DFT results

PBEsol run on Ta5V3 (space group P4/mmm, tetragonal) finished: DOS within ~0.2 eV of E_F = 1.564 states/eV per atom
PET-MAD-S 1.6 (machine-learned potential) run on Cu4Al3 (space group R3) finished: V/N = 12.9 Å^3/atom
r2SCAN run on As4Mg2SiSn (space group I-4, tetragonal), +2% biaxial strain in the (100) plane finished: absorption edge at α = 10 μm⁻¹ = 2.081 eV, 589 nm reflectivity = 37.89 %, RI at 589 nm = 4.133, k at 589 nm = 0.521, RI at 193 nm = 1.494, k at 193 nm = 2.329
LDA run on Al2CdTe4 (space group P-42m, tetragonal), on the lattice of ZnAl2Te4 finished: elastic stiffness c33 = 61.69 GPa, elastic stiffness c44 = 24.94 GPa, isotropic Poisson ratio (VRH) = 0.324, polycrystalline longitudinal sound velocity = 3.681 km s⁻¹, v_t (polycrystal) = 1.880 km s⁻¹, Debye temperature Θ_D from the average sound velocity = 204.4 K
r2SCAN run on ScMnSnN (space group P-6m2) finished: DOS within ~0.2 eV of E_F = 0.285 states/eV per atom, spin polarization near E_F = -24.00 %, maximum atom-resolved spin moment = 3.997 Bohr magnetons
r2SCAN run on ZrSnSi2O8 (space group I-4), -3% biaxial strain in the (001) plane finished: absorption edge at α = 10 μm⁻¹ = 4.862 eV, 589 nm reflectivity = 11.33 %, RI at 589 nm = 2.015, k at 589 nm = 0.000, RI at 193 nm = 2.285, k at 193 nm = 0.486
GW (G0W0 from HSE06) run on Ba2BiO6Sb (space group R-3, rhombohedral), +1% biaxial strain in the (0001) plane finished: calculated minimum direct energy gap = 4.495 eV, median energy of optical transitions = 9.135 eV
rev-vdW-DF2 run on O (space group P42/mnm, tetragonal) finished: magnetization M = 1.00 μ_B/atom
PBEsol run on Ca3N3Nb (space group Cmcm, orthorhombic) (remark: doubtful) finished: orientationally averaged effective hole mass (harmonic average) = 0.504 m_0
HISS run on NiSe4Y5 (space group I4/m, tetragonal), +0.8% biaxial strain in the (001) plane finished: DOS within ~0.2 eV of E_F = 0.561 states/eV per atom, E_strain = 1.613 meV per atom, average in-plane stress (tensile positive) = 1.283 GPa
TASK run on Pb2CdCl6 (space group P-31m) finished: m_e* = 0.85 m_0
PBEsol run on ScNbO4 (space group Cmmm), +1.6% uniaxial strain along [100] finished: calculated bandgap = 2.06 eV [lab value: unstrained ScNbO4 (monoclinic wolframite-type, P2/c): band gap = 4.8 eV (powder, UV-vis diffuse reflectance)]
PBEsol run on Ge4SSe3 (space group Cmmm) finished: ΔE_f = -0.26 eV/atom
optB88-vdW run on α-O4SrU (remark: doubtful) finished: m_e* = 3.88 m_0
r2SCAN run on BCdCl2CsO3Zn (space group R3, rhombohedral) finished: calculated bandgap = 3.63 eV
LDA+SOC run on Fe2NiSn (space group P4/mmm), on the lattice of Ir2NiSn finished: DOS within ~0.2 eV of E_F = 1.301 states/eV per atom, maximum atom-resolved spin moment = 2.328 Bohr magnetons, highest atom-resolved orbital moment m_L in absolute value = 0.082 Bohr magnetons
HSE06+D3(BJ) run on C2I4O2Pt2 (space group C2/c, monoclinic) (remark: doubtful) finished: m_e* = 1.68 m_0
r2SCAN run on CrSbZr (space group Pnma, orthorhombic), +1.6% uniaxial strain along [010], other dimensions held finished: maximum atom-resolved spin moment = 3.484 Bohr magnetons, E_strain = 2.739 meV per atom, uniaxial tensile stress (negative in compression) = 2.711 GPa
PET-OMAD-S (machine-learned potential) run on GaSbO4 (space group P2/c) finished: compression modulus = 190 GPa
HSE06 run on CaPbF6 (space group R-3) finished: m_e* = 0.66 m_0
rVV10 run on AlGa3Se4Sn4 (space group Pm, monoclinic) finished: DOS within ~0.4 eV of E_F = 0.269 states/eV per atom
SevenNet-0 (machine-learned potential) run on Cd6PtRh2 (space group P-3m1, trigonal) finished: ΔE_f = -0.12 eV/atom
PET-OMat-S (machine-learned potential) run on Ta2V2Si4As3P (space group I4mm) finished: elastic stiffness c44 = 102.9 GPa, isotropic Poisson ratio (VRH) = 0.219, polycrystalline longitudinal sound velocity = 6.334 km s⁻¹, v_t (polycrystal) = 3.798 km s⁻¹, Debye temperature Θ_D from the average sound velocity = 505.8 K
r2SCAN run on Al3Hf3PtRh2 (space group P-62m, hexagonal) finished: V/N = 17.0 Å^3/atom
r2SCAN run on AlC4HfTa2 (space group P-1, triclinic) finished: V/N = 11.1 Å^3/atom
PBEsol run on IrF4 (space group Fdd2), at 2.5 GPa finished: magnetization M = 0.20 μ_B/atom
SCAN run on HfO10Ta2W (space group P4, tetragonal), at 10 GPa finished: calculated bandgap = 2.06 eV
PBEsol run on Cd8GaSi (space group P1) finished: ΔE_f = 0.13 eV/atom
PBEsol run on Ag4Au4Al (space group Cm), +2% biaxial strain in the (001) plane finished: DOS within ~0.2 eV of E_F = 0.297 states/eV per atom, E_strain = 3.346 meV per atom, average in-plane stress (tensile positive) = 1.449 GPa
HSE06+BSE run on SrSbAsO6 (space group P312), +1.5% shear strain between [1-100] and [0001] finished: binding energy of the first direct exciton = 0.768 eV, 589 nm reflectivity = 10.31 %, RI at 589 nm = 1.946
MEAM (force field) run on CoMn5 (space group Cmmm, orthorhombic) (remark: without LO-TO splitting) finished: highest optical phonon frequency at Γ = 212 cm-1
r2SCANh run on Ga5O12Y3 garnet finished: calculated minimum direct energy gap = 5.220 eV [lab value: optical gap = 5.5 eV (295 K, absorption onset)]